Computed values

Cd₃HgTe₅Zn (space group R3m, #160) by DFT-HSE06 -> calculated band gap 1.04 eV
H₂Rb₂S (space group C2/c, #15) by DFT-r2SCAN -> calculated band gap 3.67 eV
PtSiTi (space group F4̄3m, #216), pressure: 8 GPa by DFT-r2SCAN -> calculated band gap 1.13 eV
AlBPSb (space group P3m1, #156), +1% (0001) biaxial strain by PBEsol+SOC -> calculated band gap 0.53 eV
Pb₅Se₄Te (space group R3̄m, #166), +2% (0001) biaxial strain by DFT-HSE06 -> calculated band gap 0.69 eV
Cu₂HgS₄Ti (space group I4̄2m, #121) by DFT-HSE06 -> calculated band gap 1.27 eV
Br₅ClCsIn₂Y (space group P1, #1) by HISS -> calculated band gap 4.24 eV
Ba₂O₆RuSr (space group I4/m, #87) by SOGGA11 (remark: not the ground state) -> calculated band gap 0.00 eV
Li₂O₆TeTi (space group Fm3̄m, #225) by DD-r2SCANH -> calculated band gap 4.30 eV; vs lab value: Li2O6TeTi (Pnn2): band gap = 3.67 eV
Si2Te3 (space group P-31m) by DFT-HSE06 -> calculated band gap 0.00 eV; vs lab value: Si2Te3 (P-31c): band gap = 2.2 eV
CaSeTe₄Zn₄ (space group Imm2, #44) by DD-RSH-CAM -> calculated band gap 2.39 eV
Al₂MgS₄ (space group P4̄2m, #111) by r2SCAN+D3(BJ) -> calculated band gap 3.42 eV; vs lab value: Al2MgS4 (Pnma): optical gap = 4.33 eV (at 13 K, by optical absorption, on a single crystal)